crystal & symmetry & case & method & volume [A^3/atom] & experimental value \\
\hline
CdSn2O5 & Cmcm & - & PBE & 14.6 & - \\
BiNaO$_{2}$ & P6$_{3}$/mmc & - & LDA & 18.5 & BiNaO2 (C2/c): volume 15.60 Å³/atom (diffraction) \\
Mo$_{3}$Se$_{3}$Te$_{5}$Ti & P3m1 & under biaxial strain of +1.5% in the (0001) plane & rev-vdW-DF2 & 24.3 & - \\
ordered AlP$_{0.8}$Sb$_{0.2}$ & I$\bar{4}$ & - & PET-OMat-S (machine-learned potential) & 22.4 & - \\